| Formula | Symmetry | System | lab value | Theory | Remark | Result |
|---|---|---|---|---|---|---|
| ZrVMnOs | F-43m, cubic | - | - | SevenNet-0 (machine-learned potential) | - | average volume per atom 15.3 Å3/atom |
| CoNiO4 | P2/m, monoclinic | sheet, 2 ML | - | DFT (PBEsol) | - | work function φ 7.65 eV |
| In3AlP4 | P3m1, trigonal | (11-20) facet, film thickness 10.2 Å | - | HSE06@PBE | - | conduction band minimum below the vacuum level 3.61 eV |
| AgAl6 | C2/m | (100) surface, 4.3 Å film | - | EAM (force field) | - | E_surf 1.14 J/m2 |
| Zn4TeSe2O | P-42m, tetragonal | - | - | DFT (PBE) | - | VRH shear modulus G 25.77 GPa; Hill-averaged Young's modulus 67.94 GPa; maximum phonon frequency at Γ (simulation cell) 331.5 cm-1; ΔH_mix relative to Zn4TeSe3 (P-43m) and Zn4TeO3 (P-43m) 55.69 meV atom⁻¹; isotropic Poisson ratio (VRH) 0.318; longitudinal sound speed in the polycrystalline material 4.233 km s⁻¹ |
| SnGeBr2I2 | P2/m, monoclinic | Sb_Sn, 1 in every 4 substituted | - | r2SCAN meta-GGA | doubtful: it includes the strain energy of another functional's geometry | substitution energy 1.95 eV |
| tetragonal CsAuI3 | I4/mmm, tetragonal | - | volume = 41.49 Å³/atom (297 K, diffraction) | DFT (PBE) | - | average volume per atom 44.8 Å3/atom |
| TaW | - | (100) film, roughly 11 Å in thickness, outermost Ta sites occupied by Mo | - | DFT (PBE) | - | work function φ 4.08 eV |
| Si6Ge5Sn | P3m1, trigonal | P_Si (site 4 of 6), 1 in every 18 substituted | - | DFT (PBEsol) | - | substitution energy -0.10 eV |
| Ba2GeSi | - | (010) film, ~8 Å thick, indexed on the ordered crystal's axes, outermost Si replaced by As | - | PBE+D3(BJ) | - | work function φ 3.13 eV |
| Ga3P2As | P3m1, trigonal | neutral V_Ga (next to 4 P), relative to the pure elements, supercell of 24 atoms | - | DFT (PBEsol) | doubtful: it includes the strain energy of another functional's geometry | defect formation energy 4.13 eV |
| Na3BiO4 | P2/c, monoclinic | neutral V_Na (site 3 of 3), 32-atom simulation cell | - | DFT-LDA | - | net spin magnetisation per cell 0.999 μ_B; largest single-site spin moment (m_max) 0.514 μ_B |
| orthorhombic CrAs | - | (100) facet, film thickness 8.4 Å | - | DFT-LDA | doubtful: the cells may differ in a second way, such as a distortion that only some of them made, so their differences needn't come from the stated change | DOS within ~0.2 eV of EF 0.645 states/eV per atom; spin polarization near the Fermi level 44.85 %; largest single-site spin moment (m_max) 3.293 μ_B |
| Al4InAs3Sb2 | Cm | - | - | PBE+D3(BJ) | doubtful: it includes the strain energy of another functional's geometry | formation energy -0.22 eV/atom |
| NbPt2Al3 | Pmc2_1, orthorhombic | (110) facet, film thickness 7.4 Å | - | DFT (PBEsol) | - | DOS within ~0.2 eV of EF 0.528 states/eV per atom |
| GaBPAs | R3m, rhombohedral | neutral Ga_As, 28-atom simulation cell | - | DFT (PBEsol) | - | DOS within ~0.4 eV of EF 0.173 states/eV per atom |